Simulation summary

## orthorhombic In3GaP2As2 [Amm2, #38], [100]–[010] shear strain: +2.25%
GW (G0W0@HSE06) results
calculated direct band gap: 0.943 eV

## tetragonal MgLi2SiTe4 [I-42m, #121], +2% axial strain in the [100] direction
HSE06 hybrid DFT results
calculated direct band gap: 2.281 eV

## triclinic CuAuCdGeS3Te [P1, #1]
DFT (PBEsol) results
remark: doubtful: two programs disagree under PBEsol
calculated direct band gap: 0.386 eV

## B4 zinc oxide, (11-20)-plane biaxial strain: +1.6%
DD-r2SCANH results
calculated direct band gap: 2.601 eV
observed: unstrained ZnO (hexagonal, P63mc): band gap 3.35 eV

## monoclinic HgZn2Se3 [C2, #5]
TASK results
calculated direct band gap: 1.954 eV

## monoclinic Cs5F4Cl [C2/m, #12], [100]–[010] shear strain: +2.25%
HSE06 hybrid DFT results
calculated direct band gap: 6.537 eV

## orthorhombic PbCd3Se3Te [Pmm2, #25], (010)-plane biaxial strain: -3%
HSE06 hybrid DFT results
calculated direct band gap: 1.996 eV

## orthorhombic Rb2PdS2 [Immm, #71], in the K2PdS2 lattice
HSE06 hybrid DFT results
calculated direct band gap: 2.882 eV

## orthorhombic PbSnS2 [Pmmn, #59], in the PbSnSe2 lattice
revM06 results
calculated direct band gap: 2.160 eV

## KCaP [P-62m]
CAM-B3LYP results
calculated direct band gap: 3.907 eV

## triclinic LaYO4 [P1, #1]
PBEsol0 results
calculated direct band gap: 5.567 eV

## Cd2SnO4 [Pbam], -1.2% biaxial strain in the (100) plane
evGW@r2SCAN results
calculated direct band gap: 2.133 eV

## monoclinic Mg3Te2S [Cc, #9], (001)-plane biaxial strain: -0.75%
HSE06 hybrid DFT results
calculated direct band gap: 3.236 eV

## Cd2Hg2ZnTe5 [R3m]
GW (G0W0@r2SCAN) results
calculated direct band gap: 0.694 eV

## hexagonal BaHSI [P6_3mc, #186]
DD-r2SCANH results
calculated direct band gap: 6.288 eV

## BeZnTe2 [R3m], +3% biaxial strain in the (0001) plane
HSE06 hybrid DFT results
calculated direct band gap: 2.639 eV

## tetragonal Rb2Mg2AsBi [P4mm, #99]
HSE06 hybrid DFT results
calculated direct band gap: 1.150 eV

## tetragonal In2AlBN4 [I-4, #82], +2% axial strain in the [110] direction
LAK results
calculated direct band gap: 2.021 eV

## half-Heusler lithium zinc arsenide
B1WC results
calculated direct band gap: 1.534 eV
observed: band gap 1.51 eV

## monoclinic KNaAg2C4N4 [P2/m, #10], P = 8 GPa
HSE06 hybrid DFT results
calculated direct band gap: 3.645 eV

## orthorhombic iron diboride [Pnma, #62], P = 5 GPa
r2SCAN meta-GGA results
calculated direct band gap: 0.789 eV

## orthorhombic MgCd2Se2Te [Imm2, #44]
vdW-DF-C09 results
calculated direct band gap: 1.038 eV

## rhombohedral RbAsTe2 [R3m, #160]
DD-r2SCANH results
calculated direct band gap: 1.545 eV

## CdZn3O4 [Amm2]
DFT (PBEsol) results
calculated direct band gap: 0.280 eV
observed: CdZn3O4 (alloy, P63mc): band gap 2.46 eV (film, near-band-edge luminescence)